Calculations on Pb2HfTaO6 (P4/mmm, No. 123) with DFT-LDA yield a calculated electronic band gap of 0.00 eV. With DFT (PBEsol), we obtain for strontium cerium oxide (SrCeO3) (P3m1, No. 156) (-3% biaxial strain in the (0001) plane) a calculated min. direct gap of 2.068 eV. With r2SCAN meta-GGA, we obtain for gallium(III) antimonide (GaSb) (R-3m, No. 166) (at 2 GPa) an atomic volume of 28.0 A^3/atom. With RPBE, we obtain for ordered ZnSe0.25Te0.75 (P3m1, No. 156) an atomic volume of 30.5 A^3/atom. With DFT-LDA, we obtain for AlMo (P4/mmm) an average DOS within approximately ±0.2 eV of the Fermi level of 0.671 states/eV per atom and a ⟨vF⟩ of 6.807 10⁵ m/s. Calculations on HfPtSi (F-43m, No. 216) with DFT (PBE) yield a bulk modulus B of 163 GPa. With GW (G0W0@PBEsol), we obtain for ordered Al0.75Ga0.25P (P-43m, No. 215) a calculated electronic band gap of 2.17 eV. With GW (G0W0@LDA), we obtain for ordered W0.5Mo0.5Te2 (P-6m2, No. 187) a calculated min. direct gap of 1.267 eV. With vdW-DF2, we obtain for C15 Laves phase TaV2 (-4.5% biaxial strain in the (001) plane, other dimensions held) a calculated electronic band gap of 0.00 eV. When unstrained TaV2 (C-15, Fd-3m) is measured, the band gap is 0 eV (a metal, no gap). With DFT (PBEsol), we obtain for ordered ZnSe0.5S0.5 (P3m1, No. 156) (-1% uniaxial strain along [11-20]) a mean ε_trans of 0.291 %. With rev-vdW-DF2, we obtain for a sheet of Ge4SSeTe2 (+1% biaxial strain in its plane) a me* of 0.20 m₀. Calculations on MoCoAl4 (R-3m, No. 166) with EAM (force field) (remark: doubtful: it relaxed to a cell whose proportions differ from the given one's by over 8%) yield a c11 of 80.01 GPa, a c12 of 88.87 GPa, a c13 of 88.23 GPa, a c33 of 118.5 GPa and a c44 of 38.95 GPa. With PET-OMat-S (machine-learned potential), we obtain for SrTiNi2Sb2 (R3m, No. 160) a c44 of 38.64 GPa, a VRH Poisson's ratio of 0.256, a longitudinal acoustic velocity (polycrystalline average) of 4.462 km s⁻¹, a vt (polycrystal) of 2.556 km s⁻¹ and an elastic Debye temperature θD of 303.6 K. With DFT-LDA, we obtain for TlGaBi2 (P-4m2) (on the lattice of InGaBi2) (remark: doubtful) an average DOS within approximately ±0.2 eV of the Fermi level of 0.292 states/eV per atom. With TPSS, we obtain for 4H-zinc monosulfide (+3.6% biaxial strain in the (0001) plane) a calculated electronic band gap of 1.94 eV. Measurements on unstrained ZnS (4H, P63mc) find a band gap of 3.85 eV. With r2SCAN meta-GGA, we obtain for InGaP2 (R-3m) a ΔEf of -0.04 eV/atom. Calculations on ordered Si0.5Ge2.5N4 (Pm, No. 6) with DFT (PBEsol) yield a shortest Ge nearest-neighbour distance of 1.823 Å and a maximum distance from Ge to its first-shell neighbors of 1.873 Å. With DFT (PBEsol), we obtain for L21 Ru2FeSn a ΔEf of 0.02 eV/atom. With DFT (PBEsol), we obtain for a sheet of PbCdBr4 a me* of 0.53 m₀. Calculations on C36 TiCo2 with DFT (PBEsol) yield an atomic volume of 11.7 A^3/atom. Experiment gives TiCo2 (Fd-3m) a volume of 12.55 Å³/atom (diffraction). With DFT (PBEsol), we obtain for TlInSeTe (Ima2, No. 46) a maximum distance from Tl to its first-shell neighbors of 3.507 Å. Calculations on ordered Hf0.5Zr0.5O2 (P4/nbm, No. 125) with SevenNet-0 (machine-learned potential) yield a ΔEf of -3.42 eV/atom. With DFT (PBEsol), we obtain for KLiH2S2 (P-4m2) a calculated min. direct gap of 3.003 eV. Calculations on ZnAl (R-3m) (+2% biaxial strain in the (0001) plane) with PBE+D3 yield an atomic volume of 15.5 A^3/atom. Calculations on YScAlN3 (P3m1, No. 156) (+2.4% uniaxial strain along [1-100]) with WC yield a calculated electronic band gap of 0.23 eV. With DFT (PBE), we obtain for B2HfO5 (P21/c) (+4.5% shear strain between [001] and [010]) an energy difference ΔE with respect to the unstrained lattice of 8.057 meV per atom and a tangential stress of 6.612 GPa. With MACE-MPA-0 (machine-learned potential), we obtain for Tl2Y2S3O (Pm, No. 6) a lowest optical phonon frequency at Γ (imaginary shown as negative) of 34.31 cm^-1. With HSE06 hybrid DFT, we obtain for Cu2InAlS4 (P-3m1, No. 164) a calculated electronic band gap of 2.24 eV. Calculations on ZrSi3O8 (P-4m2, No. 115) with rSCAN (remark: doubtful) yield a hole conductivity effective mass (directional harmonic mean) of 1.871 m₀. Calculations on TaW2ReSe8 (Pmm2) with PBE+D3(BJ) yield an atomic volume of 19.8 A^3/atom. Calculations on wurtzite indium mononitride (P63mc, No. 186) with DFT (PBEsol) yield an atomic volume of 15.5 A^3/atom. In the lab, it shows a volume of 15.39 Å³/atom (diffraction). With TPSS, we obtain for dicalcium germanide (Ca2Ge) (P63/mmc, No. 194) (at 4 GPa) an average DOS within approximately ±0.2 eV of the Fermi level of 0.077 states/eV per atom.